DFT results

A (110) slab of LiZnP (roughly 8 Å in thickness, outermost Li sites occupied by Ag) was studied in PBEsol, where its electron affinity (EA) equals 4.05 eV. Within PBE+D3(BJ), BiSbSe2Te (C2/m) is found to have a cell length a of 19.36 angstrom, a lattice constant b of 4.167 angstrom, a cell parameter along the c axis of 7.235 angstrom, a ρ of 7.068 g cm⁻³, an average nearest-neighbor distance ⟨dNN⟩ of 2.887 angstrom and a lattice angle β of the conventional cell of 97.07 deg. WMoSe2Te2 (P-6m2) was studied in rev-vdW-DF2, where its heat of formation equals -0.37 eV per atom. Na4MgInPb2 (P-6m2) was studied in PBE, where its calculated band gap equals 0.00 eV. Within PBE, a 2D sheet of rhombohedral MoS2 (layer count 1) is found to have an electron affinity (EA) of 4.05 eV. In the lab, MoS2 (P63/mmc) shows an electron affinity of 4 eV. The (110) surface plane of YScInN3 (I4mm) (9.4 Å thin film) was studied in revTPSS, where its electron affinity (EA) equals 2.67 eV. Within PBE+D3(BJ), a 2D sheet of WSSe (R3m) (layer count 1) (remark: doubtful) is found to have an electron affinity (EA) of 3.22 eV. Within HSE06, the (001) surface plane of rocksalt PbSe (12.3 Å thin film) is found to have a calculated min. direct gap of 1.354 eV. When bulk PbSe (rocksalt, Fm-3m) is measured, the smallest direct gap is 0.29 eV (300 K, direct). CrFeB4 (P-6m2) was studied in PBEsol, where its electronic density of states near the Fermi level (within about 0.4 eV) equals 0.471 states/eV per atom. The (001) surface plane of rocksalt PbS (11.8 Å thin film) was studied in PBEsol, where its E_surf equals 0.23 J m⁻². Within r²SCAN+SOC, the (010) surface of TiPtSi (Pnma) (3.8 Å film) is found to have a vacuum work function of 4.53 eV. The point defect Bi_{Se} (next to 3 Ta) in TaWSe2Te2 (P3m1) (biaxial ε∥ = +2% on (0001), doping level 1/8) was studied in r²SCAN+rVV10 (remark: doubtful: it includes the strain energy of another functional's geometry), where its substitution energy equals 2.47 eV. Within r2SCAN, HgZnS2 (R3m) is found to have a calculated largest energy gap near the Fermi level of 0.779 eV and a calculated energy gap between occupied and unoccupied states of 0.779 eV. CrSi2-type TaGe2 was studied in PBE (remark: doubtful: it includes the strain energy of another functional's geometry), where its heat of formation equals -0.21 eV per atom. Ti2W3 (C2/m) was studied in PET-OMAD-S (machine-learned potential), where its bulk modulus equals 204 GPa. The (110) surface of SiGeC2 (P4/mmm) (8.5 Å film) was studied in MACE-MPA-0 (machine-learned potential), where its E_surf equals 0.51 J m⁻². Within PBE, the (100) surface plane of LiAl3 (I4/mmm) (6.1 Å thin film) is found to have an E_surf of 0.90 J m⁻². Within PBE, In2AsSb (Pmn21) is found to have a cell length a of 4.536 angstrom, a lattice constant b of 9.096 angstrom, a cell parameter along the c axis of 6.388 angstrom, a ρ of 5.371 g cm⁻³, an average nearest-neighbor distance ⟨dNN⟩ of 2.725 angstrom and a minimum distance between any two atoms of 2.681 angstrom. The (100) surface plane of NbW2 (Fmmm) (6.4 Å thin film) was studied in PBEsol, where its vacuum work function equals 3.66 eV. Within PBEsol, the (110) surface plane of SiCO4 (C2221) (13.3 Å thin film) is found to have an E_surf of 0.23 J m⁻². Within PBEsol, Zn3SeTe2 (I-4m2) is found to have a calculated largest energy gap near the Fermi level of 1.027 eV and a calculated energy gap between occupied and unoccupied states of 1.027 eV. Zn substituting for Al (site 2 of 2) in Sc4Al3N7 (R-3m) (16.7% Zn) was studied in PBEsol (remark: doubtful: the moment doesn't fit the electron count, so bands are partly filled on this k-mesh), where its total magnetic moment per cell equals 0.883 Bohr magnetons and its largest atomic spin magnetic moment equals 0.277 Bohr magnetons. A 2D sheet of α-GeSe (number of layers: 3) was studied in rev-vdW-DF2, where its calculated band gap equals 0.87 eV. In the lab, GeSe (Pnma) shows a band gap of 1.26 eV (nanostructure, 4 layers, diffuse reflectance). A neutral Mn interstitial in MnGa4 (Im-3m) (30-atom cell, Mn-rich) was studied in MACE-MPA-0 (machine-learned potential), where its E_form equals 0.30 eV.